Crystal & Symmetry & Method & Remark & net magnetic moment μ [Bohr magnetons per atom] & observed \\
\hline
Ag$_{2}$BeSiSe$_{4}$ & I$\bar{4}$ & HSE06 & - & 0.00 & - \\
scheelite-type RbTcO$_{4}$ & I4$_{1}$/a & HSEsol & - & 0.00 & - \\
YZnC & Cmcm & rev-vdW-DF2 & - & 0.00 & - \\
Rh$_{2}$CoSn & I4/mmm & r²SCAN & - & 0.69 & saturation moment per atom 0.61 μB \\
Zn$_{3}$TeS$_{2}$ & Cc & r2SCAN+rVV10 & - & 0.00 & - \\
Pr$_{4}$OsAg & F$\bar{4}$3m & r2SCAN+rVV10 & 4f moments left out & 0.00 & - \\
AgPt$_{5}$S$_{8}$ & F$\bar{4}$3m & r²SCAN & - & 0.00 & - \\
CaB$_{2}$C$_{6}$ & Fmm2 & HSEsol & - & 0.00 & - \\
La$_{2}$Pd$_{4}$GaGe$_{3}$ & P4mm & r²SCAN & - & 0.00 & - \\
KPO$_{3}$ & Pnma & HSE06 & - & 0.00 & - \\
Nb2GeC MAX phase & P63/mmc & PBEsol & - & 0.00 & - \\
Zr$_{5}$Pb$_{3}$B & P6$_{3}$/mcm & r²SCAN & - & 0.00 & - \\
MgS2O7 & P-1 & HSE06 & - & 0.00 & - \\
LiMgIn & P3m1 & r²SCAN & - & 0.00 & - \\
Nb$_{2}$VSe$_{4}$ & C2/m & r2SCAN+rVV10 & - & 0.00 & - \\
Sc$_{3}$CuGe$_{3}$ & C2/m & r2SCAN+rVV10 & - & 0.00 & - \\